First-principles data

Ba2BiTaO6 in I4/m, #87 by LDA → calculated minimum direct band gap 2.573 eV [lab value: Ba2BiTaO6 (R-3): band gap 3.2 eV (film, 40 nm, optical absorption)]
YAgOSe in R3m, at 12 GPa by PBEsol → calculated minimum direct band gap 0.976 eV
HfNiSi in F-43m, +2.25% uniaxial strain along [001], other dimensions held by HSE06 → calculated minimum direct band gap 1.522 eV
W2Mo2Se7Te in Pm, #6, -1% biaxial strain in the (001) plane by PBE0@PBE → calculated minimum direct band gap 2.015 eV
trigonal tellurium in P3121, #152, +0.75% uniaxial strain along [11-20] by r2SCAN+D3(BJ) → calculated minimum direct band gap 0.343 eV [lab value: unstrained Te (P3121): band gap 0.33 eV (0 K)]
aluminum chloride in C2/m, #12 by PBE+D3(BJ) → calculated minimum direct band gap 5.207 eV
perovskite potassium zinc fluoride in Pm-3m, #221, +1% uniaxial strain along [001] by HSE06@PBE → calculated minimum direct band gap 7.780 eV
InB5N3Sb3 in C2, #5 by PBEsol → calculated minimum direct band gap 0.564 eV
InAlN2 in P3m1, +1% uniaxial strain along [0001] by GLLB-SC → calculated minimum direct band gap 1.795 eV [lab value: Al0.5In0.5N (alloy, wurtzite, P63mc): optical gap 2.56 eV (film, sputtered on sapphire, degenerate n-type 10^20-10^21 cm-3, Burstein-Moss shifted)]
ordered Rb0.5K0.5Cl in P4/mmm, #123 by HSE06 → calculated minimum direct band gap 6.197 eV
Ga3AlP3As in Cm, #8, +1.5% biaxial strain in the (010) plane by PBE → calculated minimum direct band gap 1.076 eV
LiSbS2 in R-3m, #166, -1% uniaxial strain along [11-20] by PBE+D2 → calculated minimum direct band gap 0.999 eV
tungsten dioxide in R3m, #160 by PBE0@PBE → calculated minimum direct band gap 2.879 eV
ordered W0.5Mo0.5S2, nanosheet by MS2 → calculated minimum direct band gap 1.713 eV
ordered InSe0.5S0.5 in P3m1, #156 by GW (G0W0@PBE) → calculated minimum direct band gap 1.048 eV
Sc2AlGaO6 in R3, #146, +3.6% biaxial strain in the (0001) plane by r2SCAN → calculated minimum direct band gap 4.298 eV
Cd3Mg4O7 in Imm2, #44, +1% uniaxial strain along [010], other dimensions held by r2SCAN → calculated minimum direct band gap 1.661 eV
rutile titanium dioxide by vdW-DF-cx → calculated minimum direct band gap 1.808 eV [lab value: smallest direct gap 3.2 eV (rutile)]
Sc2InN3 in P-3m1, #164 by GW (G0W0@LDA) → calculated minimum direct band gap 3.259 eV
YScAl2N4 in Cm, #8 by r2SCAN → calculated minimum direct band gap 2.192 eV
ordered Si0.5Ge0.5 in I-4m2, #119, +2% uniaxial strain along [110] by GW (G0W0@PBE) → calculated minimum direct band gap 0.895 eV
3R beta-CuCNS in R3m by B3LYP → calculated minimum direct band gap 4.132 eV [lab value: CuCNS (rhombohedral beta-CuCNS, R3m): smallest direct gap 3.84 eV (film, UV-vis absorption)]
cubic CsPbBr3 in Pm-3m, -0.75% biaxial strain in the (001) plane by GW (G0W0@PBE) → calculated minimum direct band gap 2.050 eV
tin monoxide in Cmc21, #36 by LDA → calculated minimum direct band gap 1.526 eV [lab value: SnO (P4/nmm): smallest direct gap 2.27 eV]